Simulation summary

Compound  Space group  Case  Functional  Remark  Result  experiment
Sr2BiTaO6  Amm2  at 4.5 GPa  PET-MAD-S 1.6 (machine-learned potential)  -  volume 15.3 Å3/atom  -
CrF2 (chromium difluoride)  P21/c, #14  +0.75% uniaxial strain along [100]  LAK  -  electron effective mass 2.54 m_e  -
TaMoN  P4/nmm, #129  -  MACE-MPA-0 (machine-learned potential)  -  volume 12.2 Å3/atom  volume = 12.34 Å³/atom (diffraction)
In3GaSe4  -  atomically thin sheet, +1.2% uniaxial strain in its plane, at right angles to a shortest lattice vector  GGA-PBE  doubtful  ionisation energy 5.93 eV  -
LuScTi2O7  C2/c, #15  -  SevenNet-l3i5 (machine-learned potential)  -  ΔE_f -3.34 eV atom⁻¹  -
InGaAlAs3  P3m1, #156  -  PBE+D3  -  calculated band gap E_g 0.00 eV  -
Ti3SiGe4  P-43m  -  PET-OMat-S (machine-learned potential)  doubtful: the cell is unstable against strain in DFT  second-order elastic constant C11 57.79 GPa; second-order elastic constant C12 62.90 GPa; second-order elastic constant C44 -29.41 GPa  -
perovskite-type GdRh3B  -  -  r²SCAN  -  DOS within ~0.2 eV of E_F 0.478 states/eV per atom; near-E_F spin polarization 14.61 %; maximum spin magnetic moment on a single atom 6.833 μB  -